Computed values

compound, symmetry, system, theory, remark, calculated direct band gap [eV], experiment
trigonal Ge3N4, "P31c, no. 159", +1% uniaxial strain along [0001], HSE06@PBE, -, 3.433, -
antifluorite Mg2Ge, -, -, r2SCAN, -, 1.666, "smallest direct gap = 1.6 eV (fluorite, Γ15 to Γ1 transition, from optical spectra)"
Cu2O, Pn-3m, -, HSE06, -, 2.070, band gap = 2.1 eV (cuprite)
orthorhombic Sr3HfF10, "Pmmm, no. 47", -, PBE, -, 5.147, -
rhombohedral PbCdSe2, "R3m, no. 160", -, HSE06@PBE, -, 2.245, -
monoclinic ordered Sn0.5Si0.5O2, "P2, no. 3", -, HSE03, -, 4.135, -
TiPt2Se3S3, -, 2D sheet, PBE+D3(BJ), doubtful: the gap is so narrow that the bands may be crossed or inverted, 0.217, -
orthorhombic HfZrSnSiO8, "Pmmm, no. 47", -, HSE06, -, 3.422, -
hexagonal GaTe, P63/mmc, -, PBE, doubtful: the gap is so narrow that the bands may be crossed or inverted, 0.517, "GaTe (P63/mmc): smallest direct gap = 1.45 eV (film, optical transmission)"
GeSSe, -, 2D sheet, HSE03, -, 0.844, -
cubic Cs4SnS4, "P-43m, no. 215", +1.5% uniaxial strain along [110], PW91, -, 2.081, -
Mo4SSeTe6, P3m1, -, PBEsol, doubtful: the gap is so narrow that the bands may be crossed or inverted, 0.164, -
rhombohedral Cd2TiSnO6, "R3, no. 146", -, PBEsol, -, 2.297, -
monoclinic BaNCSCl, "P21/m, no. 11", +3% uniaxial strain along [010], mBJ, -, 5.305, -
Al2AsSb, R3m, -, PBEsol+D3(BJ), -, 0.324, -
orthorhombic PbHfO3, "Amm2, no. 38", -1.2% biaxial strain in the (100) plane, optB86b-vdW, -, 2.800, "unstrained PbHfO3 (perovskite, Pbam): band gap = 3.4 eV (optical measurement)"
monoclinic Ba3Ti2SnO9, "Cm, no. 8", -, mBJ, -, 3.382, -
orthorhombic Ga7P6As, "Imm2, no. 44", +2% uniaxial strain along [100], PBE, -, 1.206, -
Sc3Ga2N5, Immm, on the lattice of Sc3In2N5, PBE, -, 1.048, -
orthorhombic MgZn2O3, "Imm2, no. 44", "+1.6% biaxial strain in the (001) plane, other dimensions held", PBEsol, -, 1.370, "MgZn2O3 (alloy, P63mc): band gap = 3.99 eV (film, optical transmission)"
In3SbS2Se4, Cm, "+1.5% uniaxial strain along [100], other dimensions held", LDA, -, 0.541, -
monoclinic Sc3AlO6, "Cm, no. 8", -1.6% uniaxial strain along [010], PBE, -, 3.767, -
rutile GeO2, P42/mnm, -, HSEsol, -, 3.210, band gap = 4.68 eV (rutile)
tetragonal CaAg2GeO4, "I-42m, no. 121", "+2.4% uniaxial strain along [100], other dimensions held", r2SCAN, -, 0.749, -
orthorhombic ScPb2NbO6, "Pmm2, no. 25", +4.5% shear strain between [010] and [001], PBEsol, "doubtful: the cells may differ in a second way, such as a distortion that only some of them made, so their differences needn't come from the stated change", 2.370, "unstrained ScPb2NbO6 (alloy, Pm-3m): band gap = 3.2 eV (optical absorption edge)"
trigonal ordered Cd0.5Hg0.5S, "P3m1, no. 156", +2% uniaxial strain along [0001], HSE06@PBE, -, 1.092, -
trigonal Mg3CdZn2S6, "P3m1, no. 156", -, HSE06@PBE, -, 3.014, -
SnSi2C3, I-4m2, "+2.4% biaxial strain in the (001) plane, other dimensions held", HSE06@PBE, -, 2.591, -
zinc-blende Si0.5Ge0.5, -, -, PBEsol, -, 1.622, -
rhombohedral InGaO3, "R32, no. 155", +2.4% biaxial strain in the (0001) plane, HSE06@PBE, -, 2.739, "unstrained InGaO3 (β-Ga2O3 type, C2/m): band gap = 3.3 eV (approximate)"
matlockite (PbFCl), "P4/nmm, no. 129", -, GLLB-SC, -, 5.943, "band gap = 5.2 eV (single crystal, reflection spectroscopy)"
monoclinic KSbSe2, "P2/c, no. 13", +3% uniaxial strain along [001], HSE06@PBE, -, 1.896, -